DFT results

Formula & Space group & System & Functional & Remark & Computed bandgap energy [eV] & expt. \\
\hline
disilicon dinitride oxide & - & (010) surface slab, thickness ~8 Å, Sb replacing the outermost N atoms & r2SCAN+D3(BJ) & - & 1.73 & - \\
copper (001) & - & 10.9 Å slab & DFT (PBE) & - & 0.00 & bulk Cu (Fm-3m): band gap 0 eV (a metal, no gap) \\
Bi$_{5}$SbTe$_{9}$ & #8 & atomically thin sheet, layer count 2 & HSE06@PBE & - & 0.80 & - \\
BiYO$_{3}$ & #156 & - & HSE06@PBE & - & 3.49 & BiYO3 (defective fluorite-type cubic, Fm-3m): smallest direct gap 3.6 eV (film, spectroscopic ellipsometry and optical transmission) \\
bismuth telluride & #166 & - & HSE06@PBE & - & 0.53 & band gap 0.13 eV (trigonal) \\
L12 Ni$_{3}$Fe (111) & #221 & 10.2 Å slab & DFT (PBE) & - & 0.00 & - \\
GeSb$_{2}$Se$_{2}$Te$_{2}$ & #160 & - & DFT-LDA & - & 0.27 & - \\
Be$_{3}$ZnS$_{2}$Se$_{2}$ (11$\bar{2}$0) & #160 & 9.0 Å slab & hybrid DFT (HSE06) & - & 2.98 & - \\
LaY (11$\bar{2}$0) & #187 & 7.2 Å slab & DFT (PBEsol) & - & 0.00 & bulk LaY (phase not stated): band gap 0 eV (a metal, no gap) \\
sphalerite (zinc sulfide) & - & (110) surface, 17.1 Å slab & DFT (PBE) & - & 2.38 & bulk ZnS (sphalerite, F-43m): band gap 3.6 eV (at Γ) \\
low quartz (silica) & - & (0001) surface, 9.2 Å slab & HSE06@PBE & - & 5.50 & bulk SiO2 (quartz, P3121): band gap 9.0 eV (approximate) \\
In3Ga3Al2N8 & Cm & - & DFT (PBE) & - & 0.77 & - \\
Nb$_{2}$CO (11$\bar{2}$0) & #187 & 7.5 Å slab & DFT-LDA & - & 0.00 & - \\
potassium & - & (0001) surface slab, ~8 Å thick & DFT (PBE) & - & 0.00 & - \\
Ta$_{3}$W$_{2}$C$_{5}$ & #71 & - & DFT (r2SCAN) & - & 0.00 & - \\
SnGeSi$_{4}$ & #8 & - & DFT (r2SCAN) & doubtful: the gap is so narrow that the bands may be crossed or inverted & 0.09 & - \\
In$_{3}$Al$_{3}$AsP$_{5}$ & #8 & - & HSE06@PBE & - & 2.23 & - \\
delta-WN & P-6m2 & (11-20) surface, 7.2 Å film & DFT (PBE) & - & 0.00 & - \\
ordered Al$_{0.5}$In$_{0.5}$As$_{0.25}$Sb$_{0.75}$ & #35 & - & DFT-LDA & - & 0.15 & - \\
hexagonal close-packed titanium (0001) & - & 13.8 Å slab & PW91 & - & 0.00 & bulk Ti (P63/mmc): band gap 0 eV (a metal, no gap) \\
Ca$_{2}$Ti$_{3}$O$_{8}$ & #12 & - & hybrid DFT (HSE06) & - & 4.43 & - \\
HfW (100) & #65 & 8.3 Å slab & DFT (PBEsol) & - & 0.00 & - \\
Ga$_{3}$AsN$_{2}$ & #36 & - & DFT-LDA & - & 1.36 & - \\
orthorhombic MgSiN2 & Pna21 & - & DFT (PBE) & - & 3.99 & band gap 5.6 eV (X-ray emission and absorption) \\